According to r2SCAN, zinc-blende BP has a bulk modulus of 169 GPa. In experiments on it, the bulk modulus is 172 GPa.
According to r2SCAN, SrNiPt (P63/mmc, No. 194) has a bulk modulus of 84 GPa.
At the r2SCAN level, post-perovskite MgGeO3 (Cmcm, No. 63) shows a bulk modulus of 189 GPa. In the lab, MgGeO3 (ilmenite, R-3) shows a bulk modulus of 195 GPa (powder, isothermal, diamond anvil cell XRD).
According to r2SCAN, IrPdZnGa (P4mm) has a bulk modulus of 198 GPa.
At the r2SCAN level, La3Pt2ZnIn3 (P-62m) shows a bulk modulus of 82 GPa.
According to r2SCAN+rVV10, C2HK5N4 (P4/ncc, No. 130) has a bulk modulus of 30 GPa.
According to r2SCAN, Ti6CrSb2 (P-62m, No. 189) has a bulk modulus of 109 GPa.
At the r2SCAN+U level, SrV6O11 (Cc, No. 9) shows a bulk modulus of 191 GPa.